| Compound | Symmetry | System | Method | Remark | Result | lab value |
|---|---|---|---|---|---|---|
| O7Sc2Sr3 | I4/mmm | - | r2SCAN | - | volume 14.6 Å³ per atom | - |
| GaP | Pa-3 | - | r²SCAN+D3(BJ) | - | computed smallest direct gap 0.535 eV | GaP (F-43m): smallest direct gap = 2.78 eV (E0 end point of the alloy series) |
| MoPd9Ta2 | P4/mmm | +3.6% biaxial strain in the (001) plane, other dimensions held | MACE-MPA-0 (machine-learned potential) | - | energy relative to the unstrained cell 48.26 meV/atom; mean in-plane stress, positive in tension 12.40 GPa | - |
| thiourea (CH4N2S) | Pnma | -1.2% uniaxial strain along [001] | rVV10 | - | computed smallest direct gap 3.148 eV | - |
| AsBa5BiO2 | Cm | - | SevenNet-0+D3(BJ) (machine-learned potential) | without LO-TO splitting | highest zone-center phonon frequency 272 cm⁻¹ | - |
| Al4N5Sc | Imm2 | - | N12 | - | computed band gap 2.78 eV | Al0.8Sc0.2N (alloy, P63mc): band gap = 5.0 eV (film, absorption edge from spectroscopic ellipsometry) |
| AsCsCu | C2/m | -1.5% biaxial strain in the (100) plane | HSE06 | - | computed band gap 0.00 eV | - |
| Ag2BaSe2SiTe2 | Fmm2 | - | r2SCAN | - | hole mass (harmonic mean over directions) 0.413 m_e | - |
| FeGa3Rh2 | P4/mmm | - | HSE06 | without LO-TO splitting | highest zone-center phonon frequency 280 cm⁻¹ | - |
| NbSnPtSe6 | R3 | - | r²SCAN+rVV10 | - | density of states within about 0.2 eV of the Fermi level 0.397 states/eV per atom | - |
| B2CaFe2 | I4/mmm | - | SevenNet-l3i5 (machine-learned potential) | - | formation energy -0.27 eV per atom | - |
| C20H14N4 | P-1 | at 3 GPa | PET-MAD-S 1.6+D3(BJ) (machine-learned potential) | - | volume 8.2 Å³ per atom | - |